First-principles data

PtAs<sub>2</sub> [P-3m1] by optB86b-vdW (remark: doubtful: it includes the strain energy of another functional's geometry) → heat of formation -0.18 eV/atom [measured: PtAs2 (Pa-3): formation enthalpy -176 kJ/mol (give or take 0.051, at 298 K, from decomposition pressures by torsion effusion)]
CoO [R-3m] by DFT-PBE (remark: doubtful: it includes the strain energy of another functional's geometry) → heat of formation -0.75 eV/atom [measured: CoO (Fm-3m): formation enthalpy -237.9 kJ/mol, or -1.233 eV/atom]
Co<sub>2</sub>PtNiAl<sub>4</sub> [P4/mmm] by DFT-PBEsol → heat of formation -0.71 eV/atom
CdInAlO<sub>4</sub> [Imma] by vdW-DF (remark: doubtful: it includes the strain energy of another functional's geometry) → heat of formation -2.04 eV/atom
Mo<sub>4</sub>SSe<sub>6</sub>Te [Pm] by DFT (LDA) (remark: doubtful: it includes the strain energy of another functional's geometry) → heat of formation -0.71 eV/atom
Zr<sub>2</sub>CoAuSn<sub>2</sub> [R3m] by DFT-PBE (remark: doubtful: it includes the strain energy of another functional's geometry) → heat of formation -0.54 eV/atom
beta-CrPO<sub>4</sub> by DFT (r2SCAN) (remark: not the ground state) → heat of formation -2.45 eV/atom
Be<sub>3</sub>ZnSe<sub>4</sub> [P-43m] by PET-OMat-S (machine-learned potential) → heat of formation -0.76 eV/atom
In<sub>4</sub>Ga<sub>3</sub>N<sub>6</sub>As [R3m] by DFT-PBE → heat of formation -0.09 eV/atom
Ga<sub>3</sub>NPSb [P3m1] by PET-MAD-S 1.6 (machine-learned potential) → heat of formation -0.09 eV/atom
MoTe<sub>2</sub> [Pa-3] by DFT (LDA) (remark: doubtful: it includes the strain energy of another functional's geometry) → heat of formation 0.18 eV/atom [measured: MoTe2 (P21/m): formation enthalpy -84 kJ/mol (powder, 298.15 K, quoted from O'Hare and Hope)]
MgHg<sub>2</sub>S<sub>2</sub>Se [P3m1] by DFT-PBE → heat of formation -0.54 eV/atom
Hf2GeTiO8 [Pmm2] by DFT (r2SCAN) (remark: doubtful: it includes the strain energy of another functional's geometry) → heat of formation -2.98 eV/atom
InAl<sub>3</sub>Sb<sub>4</sub> [R3m] by PET-OMAD-S (machine-learned potential) → heat of formation -0.10 eV/atom
ZrPt3Se5Te3 [P3m1] by rev-vdW-DF2 → heat of formation -0.60 eV/atom
VGe<sub>2</sub>Bi [R3m] by DFT (LDA) (remark: doubtful: it includes the strain energy of another functional's geometry) → heat of formation 0.29 eV/atom
rock salt SiC [Fm-3m] by TPSS (remark: doubtful: it includes the strain energy of another functional's geometry) → heat of formation 0.33 eV/atom [measured: SiC (phase not stated): formation enthalpy -65.3 kJ/mol (298 K, marked uncertain)]
YSc<sub>2</sub>InN<sub>4</sub> [Cm] by DFT-PBEsol → heat of formation -1.43 eV/atom
TaRuO<sub>4</sub> [Cmmm] by DFT-PBE (remark: doubtful: it includes the strain energy of another functional's geometry) → heat of formation -1.92 eV/atom
Pb<sub>2</sub>Ti<sub>2</sub>P<sub>3</sub>F<sub>3</sub> [Pmmm] by SevenNet-0 (machine-learned potential) → heat of formation -1.44 eV/atom
Mg2AsBr [R3m] by DFT (r2SCAN) → heat of formation -0.92 eV/atom
GeVCSn [P3m1] by LAK (remark: doubtful: it includes the strain energy of another functional's geometry) → heat of formation 0.70 eV/atom
TiVO4 [I-4m2] by optB88-vdW (remark: doubtful: it includes the strain energy of another functional's geometry) → heat of formation -3.03 eV/atom
Sn<sub>3</sub>GeS<sub>2</sub>Se<sub>6</sub> [P-3m1] by DFT (LDA) → heat of formation -0.30 eV/atom